First-principles data

According to DFT (r2SCAN), a (100)-oriented surface of orthorhombic intermetallic ScZr2In3 [Cmmm] (4.4 Å thick) has an E_surf of 1.26 J/m^2.
At the PET-OMat-S (machine-learned potential) level, orthorhombic Ni3GeSe4 [Amm2] shows a mean atomic volume of 20.4 Å³/atom.
According to PET-OMAD-S (machine-learned potential), S at the Cl position in monoclinic Sr3SiCl2 [C2/m] (1-in-10 replacement) has an energy of substitution of -0.17 eV.
Measurements on CdP2 (Pna21) find a volume of 23.07 Å³/atom (diffraction). At the SevenNet-l3i5 (machine-learned potential) level, orthorhombic cadmium phosphide (CdP2) [Pna2_1] shows a mean atomic volume of 24.0 Å³/atom.
According to PET-OMAD-S+D3(BJ) (machine-learned potential), monoclinic cesium calcium zinc selenide (Cs2CaZn2Se4) [C2/m] has a mean atomic volume of 26.9 Å³/atom.
According to GAM, Sn at the Si position in monoclinic Sc3SiTe2 [C2/m] (1-in-6 replacement) (remark: doubtful: it includes the strain energy of another functional's geometry) has an energy of substitution of 0.67 eV.
According to DFT (r2SCAN), the (110) surface of Ga2Al3N5 [I4/mmm] (8.2 Å film) has an E_surf of 1.30 J/m^2.
At the optB88-vdW level, monoclinic TaW3SSe7 [Cm] (remark: doubtful: it includes the strain energy of another functional's geometry) shows an E_f of -0.62 eV atom⁻¹.
At the DFT (r2SCAN) level, Ta at the Zr position in β-ZrMo2O8 (1-in-4 replacement) shows a computed widest band gap in the vicinity of the Fermi level of 2.917 eV and a computed electronic gap between occupied and empty levels of 0.038 eV.
At the DFT (LDA) level, a (100)-oriented surface of orthorhombic HfPTe [Immm] (10.8 Å thick) shows a vacuum work function of 4.70 eV.
According to hybrid DFT (HSE06), a neutral Y monovacancy in tetragonal yttrium rhodium platinum silicide (YRhPtSi2) [P4/nmm] (40-site supercell, all Δμ = 0 relative to the elemental phases) (remark: doubtful: it includes the strain energy of another functional's geometry) has a ΔEf of 4.63 eV.
At the DFT-PBEsol level, H at the O position (next to 2 Si) in hexagonal Bi2Si3O9 [P6_3/m] (1-in-18 replacement) shows an energy of substitution of 6.44 eV.